## thortveitite-type Ge2In2O7, Re dopant on a Ge site (Re_Ge), substitution level 1/8
LAK results
remark: doubtful: the moment doesn't fit the electron count, so bands are partly filled on this k-mesh
calculated width of the largest electronic gap close to EF: 1.919 eV
calculated HOMO-LUMO energy gap ΔEHL: 0.000 eV
experimental value: undoped Ge2In2O7 (C2/m): band gap = 4.43 eV

## chalcopyrite ZnSnAs2 (space group I-42d), Zr substituting for Zn, 1 in 8
r2SCAN results
calculated width of the largest electronic gap close to EF: 0.474 eV
calculated HOMO-LUMO energy gap ΔEHL: 0.000 eV
experimental value: undoped ZnSnAs2 (I-42d): band gap = 0.75 eV

## Ga3O14SbSi2Sr3 (space group P321)
TASK results
calculated width of the largest electronic gap close to EF: 5.568 eV
calculated HOMO-LUMO energy gap ΔEHL: 5.568 eV

## ordered GeSe0.75Te0.25 (space group Pm), neutral Se-on-Te antisite (Se_Te), supercell size: 32 atoms
rev-vdW-DF2 results
calculated width of the largest electronic gap close to EF: 0.556 eV
calculated HOMO-LUMO energy gap ΔEHL: 0.556 eV

## Cs3Au2I (cesium gold iodide) (space group P4/mmm)
DD-RSH-CAM results
calculated width of the largest electronic gap close to EF: 2.389 eV
calculated HOMO-LUMO energy gap ΔEHL: 2.389 eV

## S2SeTeZn4 (space group P-4m2)
rev-vdW-DF2 results
calculated width of the largest electronic gap close to EF: 0.953 eV
calculated HOMO-LUMO energy gap ΔEHL: 0.953 eV

## YTlSeTe (space group R3m), Zr substituting for Y, 1 in 7
HISS results
remark: doubtful
calculated width of the largest electronic gap close to EF: 1.000 eV

## alpha-BiFeO3, Na dopant on a Fe site (Na_Fe), substitution level 1/8
HSE06 results
calculated width of the largest electronic gap close to EF: 1.864 eV
calculated HOMO-LUMO energy gap ΔEHL: 0.000 eV
total spin moment ms of the cell: 3 Bohr magnetons
largest single-site spin moment (m_max): 4.124 Bohr magnetons

## ZrTi2Sn2S10 (zirconium titanium tin sulfide) (space group P3m1)
DD-r2SCANH results
calculated width of the largest electronic gap close to EF: 1.215 eV
calculated HOMO-LUMO energy gap ΔEHL: 1.215 eV

## Mg2Cd2Zn3O7 (magnesium cadmium zinc oxide) (space group R3m)
HSE06 results
calculated width of the largest electronic gap close to EF: 1.768 eV
calculated HOMO-LUMO energy gap ΔEHL: 1.768 eV

## sillimanite (Al2O5Si) (space group Pnma)
r2SCAN+D3(BJ)-ATM results
calculated width of the largest electronic gap close to EF: 6.003 eV
calculated HOMO-LUMO energy gap ΔEHL: 6.003 eV
experimental value: band gap = 9.1 eV (single crystal, XPS valence edge plus core-level electron energy loss onset)

## Ca2Nb2O7 (calcium niobium oxide) (space group Fd-3m), Au dopant on a Nb site (Au_Nb), substitution level 1/8
LDA results
calculated width of the largest electronic gap close to EF: 0.752 eV
calculated HOMO-LUMO energy gap ΔEHL: 0.058 eV
experimental value: undoped Ca2Nb2O7 (phase not stated): band gap = 4.3 eV (powder)

## TiS3 (titanium sulfide), nanosheet
TASK results
calculated width of the largest electronic gap close to EF: 0.775 eV
calculated HOMO-LUMO energy gap ΔEHL: 0.775 eV

## stannite-type Cu2GeHgS4, Au dopant on a Hg site (Au_Hg), substitution level 1/4
HSE06 results
calculated width of the largest electronic gap close to EF: 1.070 eV
calculated HOMO-LUMO energy gap ΔEHL: 0.000 eV
experimental value: undoped Cu2GeHgS4 (high-temperature orthorhombic, Pmn21): band gap = 1.6 eV

## NaCuZr2F11 (sodium copper zirconium fluoride) (space group P-1), neutral missing F atom (v_F) (site 1 of 6), supercell size: 30 atoms
HISS results
calculated width of the largest electronic gap close to EF: 2.369 eV
calculated HOMO-LUMO energy gap ΔEHL: 1.209 eV
total spin moment ms of the cell: 1 Bohr magnetons
largest single-site spin moment (m_max): 0.884 Bohr magnetons

## SSeTe2Zn4 (space group Pmm2), neutral Se-on-S antisite (Se_S), supercell size: 32 atoms
HSE06 results
calculated width of the largest electronic gap close to EF: 1.905 eV
calculated HOMO-LUMO energy gap ΔEHL: 1.905 eV

## Ca2MnO6Sb (space group C2/m)
PBEsol results
remark: not the ground state; doubtful
calculated width of the largest electronic gap close to EF: 0.507 eV

## ScAg2CoF7 (scandium silver cobalt fluoride) (space group Imma), O dopant on a F site (O_F) (next to 1 Sc), substitution level 1/28
r2SCAN results
remark: not the ground state
calculated width of the largest electronic gap close to EF: 1.210 eV

## Y3Sc2GaN6 (yttrium scandium gallium nitride) (space group Cm), neutral Ga-on-Sc antisite (Ga_Sc) (site 1 of 2), supercell size: 36 atoms
HSE06 results
calculated width of the largest electronic gap close to EF: 1.898 eV
calculated HOMO-LUMO energy gap ΔEHL: 1.898 eV

## α-rhombohedral B, substitutional Ni (Ni_B) (7-fold site), substitution level 1/48
HSE06 results
calculated width of the largest electronic gap close to EF: 0.814 eV
calculated HOMO-LUMO energy gap ΔEHL: 0.000 eV
experimental value: undoped B (phase not stated): band gap = 1.5 eV (approximate)

## Cd5STe6Zn2 (space group P1), neutral missing Cd atom (v_Cd) (site 4 of 5), supercell size: 28 atoms
HSE06 results
remark: doubtful: the k-mesh, or the interpolation on it, may be too coarse
calculated width of the largest electronic gap close to EF: 1.532 eV

## As5Ga6Sb (space group Pm), Al dopant on a Ga site (Al_Ga) (site 2 of 6), substitution level 1/24
HSE06 results
calculated width of the largest electronic gap close to EF: 0.790 eV
calculated HOMO-LUMO energy gap ΔEHL: 0.790 eV

## tetragonal BaO3Ti, S dopant on an O site (S_O) (next to 1 Ti), 4.17% S doping
GW (G₀W₀@r2SCAN) results
calculated width of the largest electronic gap close to EF: 3.332 eV
calculated HOMO-LUMO energy gap ΔEHL: 3.332 eV
experimental value: BaO3Ti (P4mm): band gap = 3.3 eV (n-type)

## lithium niobate-type GeO3Zn, Rh dopant on a Ge site (Rh_Ge), 25% Rh doping
DD-PBE0 results
calculated width of the largest electronic gap close to EF: 1.744 eV
calculated HOMO-LUMO energy gap ΔEHL: 1.660 eV
total spin moment ms of the cell: 1 Bohr magnetons
largest single-site spin moment (m_max): 0.628 Bohr magnetons

## BaCu2O4 (barium copper oxide) (space group I41/a)
LAK results
calculated width of the largest electronic gap close to EF: 1.087 eV
calculated HOMO-LUMO energy gap ΔEHL: 1.087 eV

## scheelite-type BaMoO4, Sb dopant on a Mo site (Sb_Mo), substitution level 1/8
DD-r2SCANH results
calculated width of the largest electronic gap close to EF: 5.071 eV
calculated HOMO-LUMO energy gap ΔEHL: 1.478 eV
total spin moment ms of the cell: 1 Bohr magnetons
largest single-site spin moment (m_max): 0.244 Bohr magnetons
experimental value: BaMoO4 (I41/a): optical gap = 4.43 eV (at an unstated temperature, by optical absorption, on a single crystal)

## Ga2In2S3Te3, Se dopant on a S site (Se_S) (site 1 of 3) in a sheet, substitution level 1/6
r2SCAN results
calculated width of the largest electronic gap close to EF: 0.498 eV
calculated HOMO-LUMO energy gap ΔEHL: 0.498 eV

## FeH2O5P (space group C2/c), N dopant on an O site (N_O) (next to 2 H), 3.33% N doping
HSE06 results
remark: not the ground state
calculated width of the largest electronic gap close to EF: 1.559 eV
calculated HOMO-LUMO energy gap ΔEHL: 1.559 eV
total spin moment ms of the cell: 29 Bohr magnetons
largest single-site spin moment (m_max): 4.180 Bohr magnetons

## KHTeOF4 (space group P21)
r2SCAN+D3(BJ) results
calculated width of the largest electronic gap close to EF: 5.840 eV
calculated HOMO-LUMO energy gap ΔEHL: 5.840 eV

## In8SSe4Te3 (space group P3m1), neutral missing Se atom (v_Se) (site 4 of 4), supercell size: 48 atoms
HISS+SOC results
calculated width of the largest electronic gap close to EF: 0.724 eV
calculated HOMO-LUMO energy gap ΔEHL: 0.724 eV

## AgAlSTe (space group I212121), Se substituting for Te, 1 in 8
PBEsol results
calculated width of the largest electronic gap close to EF: 0.947 eV
calculated HOMO-LUMO energy gap ΔEHL: 0.947 eV

## Na2YInI6 (sodium yttrium indium iodide) (space group R3), Hg dopant on a Na site (Hg_Na) (site 2 of 2), substitution level 1/6
r2SCAN results
calculated width of the largest electronic gap close to EF: 1.839 eV
calculated HOMO-LUMO energy gap ΔEHL: 0.296 eV